DFT results

According to r2SCAN, AgCu$_{4}$Ba(2 0 1) surface (space group Cmmm) has a surface energy of 0.80 J m-2.

According to HSE06, SmMoN3 (space group R3c) (remark: 4f moments left out) has a magnetic moment per atom of 0.00 μB/atom.

According to r2SCAN, LaYAl2O6 (space group Pmn21) has an atomic volume of 10.6 Å3/atom.

At the r2SCAN level, Mg$_{16}$O$_{15}$ (space group Pmmm) shows a magnetic moment per atom of 0.00 μB/atom.

According to r2SCAN, WScB$_{3}$ (space group Cmcm) has a mass density of 8.74 g/cc, a formation energy with respect to competing phases of 38 meV atom⁻¹, an E$_{coh}$ of 6.83 eV/atom and a Fermi-level density of states of 0.16 per eV per atom.

According to r2SCAN, Pd$_{2}$Ni$_{13}$(1 0 $\bar{1}$) surface (space group P$\bar{1}$) has a surface energy of 2.09 J m-2.

According to r2SCAN, the (101) surface of alpha-TeO2 (space group P41212) has a surface energy of 0.36 J m-2.

According to r2SCAN+rVV10, ZnCu$_{2}$La$_{2}$SrTe$_{3}$Se$_{3}$(1 3 1) surface (space group Cm) (remark: may be polar) has a surface energy of 0.57 J m-2.

At the PBE0 level, Ba2Sc2O5 (space group Ima2) shows a calculated minimum direct energy gap of 5.03 eV, a calculated E$_{gap}$ with SO coupling of 5.02 eV, a mass density of 5.06 g/cc and a formation energy with respect to competing phases of 24 meV atom⁻¹.

At the r2SCAN+rVV10 level, Bi3SbS6 (space group Pm) shows an incompressibility of 35 GPa.

At the HSEsol level, Th$_{2}$NaP$_{3}$ (space group Immm) shows a magnetic moment per atom of 0.00 μB/atom.

At the r2SCAN level, TcMo$_{3}$V$_{4}$ (space group R$\bar{3}$m) shows a magnetic moment per atom of 0.00 μB/atom.

According to r2SCAN, In2GaAlN4 (space group I-4) has an atomic volume of 13.0 Å3/atom.

At the r2SCAN level, La2MgZrO6 (space group P21/c) shows a mass density of 6.13 g/cc, a formation energy with respect to competing phases of 4 meV atom⁻¹ and an E$_{coh}$ of 6.83 eV/atom.

At the r2SCAN level, Ni6Zn2C (space group P4/mmm) (remark: the magnetic order is undecided) shows a magnetic moment per atom of 0.00 μB/atom.

At the RPBE level, RhOs$_{3}$Ca$_{2}$(0001) surface (space group P6$_{3}$/mmc) (slab: large) shows an E$_{ad}$ of N using RPBE of -0.49 eV, an E$_{ad}$ of O using RPBE of -0.43 eV and a RPBE adsorption energy difference E$_{ads}$(N) − E$_{ads}$(O) of -0.07 eV.

According to r2SCAN, MgHf4Nb6Pb4C8 (space group P2/m) has an incompressibility of 129 GPa.

At the HSE06 level, gallium germanium telluride (space group R$\bar{3}$m) shows a calculated minimum direct energy gap of 0.90 eV and a calculated E$_{gap}$ with SO coupling of 0.81 eV.

At the r2SCAN+U level, V$_{7}$Gd$_{8}$O$_{24}$ (space group P$\bar{1}$) (remark: the magnetic order is undecided) shows a largest local moment of 6.85 μ_B, a spontaneous magnetization of 1.15 T and an energy gain of the FM state over the most stable alternative spin configuration of -14 meV per magnetic atom.

According to r2SCANh, titanium dioxide (space group C2/m) has a calculated VBM–CBM gap of 3.44 eV. When TiO2 (I41/amd) is measured, the band gap is 3.17 eV (powder, 295 K, diffuse reflectance).

According to HSE06, HgSc2S4 (space group Fd-3m) has a calculated VBM–CBM gap of 1.12 eV.

According to r2SCAN, AgPd$_{12}$Na$_{3}$ (space group Im$\bar{3}$m) has an atomic volume of 15.6 Å3/atom.

At the the study of a defect (r2SCAN, against HSE06's band edges, with one trapped carrier's self-interaction removed) level, a strontium-on-yttrium substitution in delafossite CuYO$_{2}$ (space group R$\bar{3}$m) shows a defect formation energy E$_{f}$ (E$_{F}$ at midgap, most favorable chemical potentials) of -0.36 eV.

According to r2SCAN, Zr$_{11}$Lu$_{12}$PO$_{41}$N(1 0 0) surface (space group Cm) has a surface energy of 1.30 J m-2.